Within r²SCAN, LT-TiPtGe (under biaxial strain of +1% in the (111) plane, other dimensions fixed) is found to have a theoretical smallest direct gap of 1.911 eV. yttrium niobate [P-4m2] was studied in PBE (remark: doubtful), where its mean electron mass equals 0.62 electron masses. epsilon-zirconium dihydride [I4/mmm] (8 GPa) was studied in PBEsol, where its volume equals 8 Å³ per atom. Experimentally, ZrH2 (I4/mmm) at ambient pressure has a volume of 9.25 Å³/atom (diffraction). Within PBEsol, Ir2CoAl3 [C2/m] (-1.2% uniaxial strain along [010]) is found to have a density of states within about 0.4 eV of the Fermi level of 0.323 states/eV per atom, a spin polarisation near the Fermi level of 13.74 %, a largest spin moment on one atom of 0.223 μB, an energy relative to the unstrained cell of 1.363 meV/atom and a uniaxial stress, positive in tension of -3.037 GPa.